Simulation summary

| Crystal | Space group | Case | observed | Functional | Result |
|---|---|---|---|---|---|
| AgAl$_{7}$W$_{12}$O$_{48}$ | P1 | - | - | HSE06 | computed band gap 2.03 eV |
| ThBe2 | P6/mmm | - | - | r²SCAN+rVV10 | atomic volume 17.8 Å³/atom |
| ordered GaSb$_{0.75}$As$_{0.25}$ | I-42m | - | - | r²SCANh | net magnetization 0.00 Bohr magnetons per atom |
| rhombohedral cadmium titanium oxide | - | face: (1 0 4) | - | a search for surface states (r²SCAN) | computed surface band gap 3.12 eV |
| SrZr$_{7}$Ta$_{8}$C$_{16}$ | P-1 | - | - | r2SCAN | D$_{calc}$ 10.02 g/cm^3; energy above the convex hull of competing phases 91 meV/atom; cohesive energy per atom 7.84 eV atom⁻¹; density of states at the Fermi energy 0.25 per eV per atom |
| CuHgSeCl | Pbam | - | - | r2SCAN | compression modulus 35 GPa |
| Zn2SnO4 | P4322 | - | - | HSE06 | computed band gap 3.25 eV |
| CuAu-I ordered In$_{0.5}$Ga$_{0.5}$As | - | - | In0.5Ga0.5As (alloy, F-43m): band gap 0.72 eV (polycrystal, 300 K, direct, n = 5e16 to 2.5e18 cm-3, photoconductivity) | HSE06 | computed band gap 0.63 eV |
| SrAg3Sb2 | C2/m | - | - | r2SCAN | atomic volume 24.9 Å³/atom |
| Pr$_{15}$TmI$_{16}$O$_{80}$ | C2 | - | - | r2SCAN | E$_{f}$ -1.56 eV atom⁻¹ |
| CrVW$_{2}$O$_{8}$ | Cmmm | - | - | r²SCAN+U | atomic volume 10.8 Å³/atom |
| Zr3Pt3Sb4 | I-43d | compare: mixture | - | BEEF-vdW against the same mixture relaxed again | formation energy from competing phases (BEEF-vdW) 50 meV/atom |
| NaRu$_{2}$GeN | Cmcm | - | - | r2SCAN | net magnetization 0.00 Bohr magnetons per atom |
| NbCoB$_{3}$ | Cmcm | - | - | r2SCAN | atomic volume 8.7 Å³/atom |
| La3Si2O7Cl3 | P21 | - | - | an estimate of Ce³⁺'s light (r²SCAN+U ΔSCF and a learned potential's force constants, scaled to measurement) | estimated photon energy of 5d → 4f emission from trivalent cerium 3.43 eV |
| ordered HgSe$_{0.5}$S$_{0.5}$ | P3$_{1}$21 | - | - | r2SCAN | E$_{f}$ -0.25 eV atom⁻¹ |